DFT results

[DFT (PBEsol)] orthorhombic Ti2PbBaO6 (Pmm2), +2% uniaxial strain along [001]: energy relative to the unstrained structure = 0.625 meV per atom, uniaxial stress (tension positive) = 0.842 GPa
[revTPSS] Si, 2D sheet (remark: doubtful): work function φ = 4.59 eV
[r2SCAN meta-GGA] cubic Au (Fm-3m): electronic density of states near the Fermi level (within about 0.2 eV) = 0.271 states/eV per atom, avg. Fermi velocity vF = 14.23 10⁵ m/s, isotropic shear modulus μ (Hill approximation) = 19.08 GPa, VRH Young's modulus = 54.98 GPa, elastic stiffness coefficient c11 = 170.2 GPa, elastic stiffness coefficient c12 = 147.5 GPa; vs measured: shear modulus = 27 GPa (fcc), Young's modulus = 78.5 GPa (fcc), C11 = 191 GPa (cubic, single crystal, 298 K, adiabatic), C12 = 157 GPa (fcc)
[WC] rhombohedral Ta2Li16As8O (R-3) (remark: doubtful: it includes the strain energy of another functional's geometry): formation energy per atom = -0.78 eV/atom
[DFT (PBEsol)] Bi2SbAsSe3Te3, sheet, +1% biaxial strain in its plane (remark: doubtful): ionization energy = 5.55 eV
[DFT (PBE)] marcasite-type FeP2: volumetric mass density = 5.088 g/cm^3, mean distance to the closest neighbouring atom = 2.247 Å, unit-cell parameter a = 4.975 Å, b-axis length = 5.660 Å, c = 2.730 Å, avg. NN distance at the P site (4 neighbors) = 2.258 Å; vs measured: density = 5.12 g/cm³ (X-ray), a = 4.99 Å (oP6, on the paper's own axes)
[PBE+D3(BJ)] rhombohedral InBiSe2Te (R3m): elastic stiffness coefficient c13 = 24.53 GPa, elastic stiffness coefficient c33 = 40.18 GPa, elastic stiffness coefficient c44 = 10.55 GPa, Poisson's ratio νH in the Hill approximation = 0.327
[HSE06 hybrid DFT] tetragonal In4AsSb3 (P-4m2): calculated band gap = 0.00 eV
[MACE-MPA-0+D3(BJ) (machine-learned potential)] trigonal HgCd4Se5 (P3m1), P3m1 order with 10% unlike pairs: formation energy per atom = -0.50 eV/atom
[r2SCAN meta-GGA] PdS (P42/m), on the lattice of PdSe (remark: doubtful: so small a gap may close between the k-points): calculated band gap = 0.07 eV; vs measured: unstrained PdS (P42/m): band gap = 1.6 eV
[SevenNet-l3i5 (machine-learned potential)] low cristobalite (SiO2): E − E(I4/mmm) = -9.61 meV per atom
[DFT (PBEsol)] α-NiS (P63/mmc): V/N = 12.8 Å³/atom; vs measured: volume = 13.71 Å³/atom (300 K, diffraction)
[DFT (PBEsol)] ferroelectric TaLiO3, +1.2% biaxial strain in the (11-20) plane: energy relative to the unstrained structure = 2.552 meV per atom, average of the two in-plane principal stresses (tension taken as positive) = 3.425 GPa
[DFT (PBEsol)] orthorhombic V2Nb3CN4 (Amm2), +4.5% biaxial strain in the (010) plane: calculated band gap = 0.00 eV
[DFT (PBEsol)] tetragonal Al2RhCo (P4/mmm): electronic density of states near the Fermi level (within about 0.2 eV) = 0.390 states/eV per atom, avg. Fermi velocity vF = 3.346 10⁵ m/s, spin polarization P close to the Fermi level = 15.53 %, maximum spin magnetic moment on a single atom = 0.171 Bohr magnetons
[DFT (PBEsol)] TaNb2N3 (P-6m2), +2.25% biaxial strain in the (0001) plane, other dimensions held: calculated band gap = 0.00 eV
[DFT (PBEsol)] orthorhombic NbIr2RuO8 (Cmm2), -1% biaxial strain in the (001) plane: unit-cell parameter a = 6.379 Å, b-axis length = 6.497 Å, c = 6.228 Å, volumetric mass density = 9.090 g/cm^3, mean distance to the closest neighbouring atom = 1.963 Å, minimum first-shell coordination distance d_min of Ir = 1.956 Å
[r²SCANh] GaAl2Sb3 (P3m1): calculated Eg (direct) = 1.185 eV
[DFT-LDA] monoclinic PdNiLi4As4 (C2/m), -1% biaxial strain in the (001) plane: calculated band gap = 0.00 eV
[DFT (PBE)] tetragonal TiNbSr2O6 (P4/mmm), +1.6% uniaxial strain along [001], other dimensions held: electronic density of states near the Fermi level (within about 0.2 eV) = 0.208 states/eV per atom, energy relative to the unstrained structure = 2.892 meV per atom, uniaxial stress (tension positive) = 4.731 GPa
[DFT (PBE)] cubic CsO4Cl (F-43m), +2.4% biaxial strain in the (111) plane (remark: without LO-TO splitting): maximum zone-center phonon frequency (no LO-TO splitting) = 1019 1/cm
[DFT (PBE)] cubic Ti2LaNaO6 (Fm-3m): isotropic shear modulus μ (Hill approximation) = 100.8 GPa, VRH Young's modulus = 254.8 GPa, elastic stiffness coefficient c11 = 328.7 GPa, elastic stiffness coefficient c12 = 105.8 GPa, elastic stiffness coefficient c44 = 94.22 GPa
[DFT (PBEsol)] B4 ZnO, +3% biaxial strain in the (0001) plane, other dimensions held: calculated band gap = 0.67 eV; vs measured: unstrained ZnO (wurtzite, P63mc): band gap = 3.37 eV (bulk)
[DFT (PBEsol)] trigonal NiCoRuSi6 (P3m1), +2% biaxial strain in the (0001) plane: unit-cell parameter a = 3.888 Å, c = 9.425 Å, volumetric mass density = 5.212 g/cm^3, mean distance to the closest neighbouring atom = 2.330 Å, minimum first-shell coordination distance d_min of Co = 2.257 Å, longest Co bond length in the first coordination shell = 2.373 Å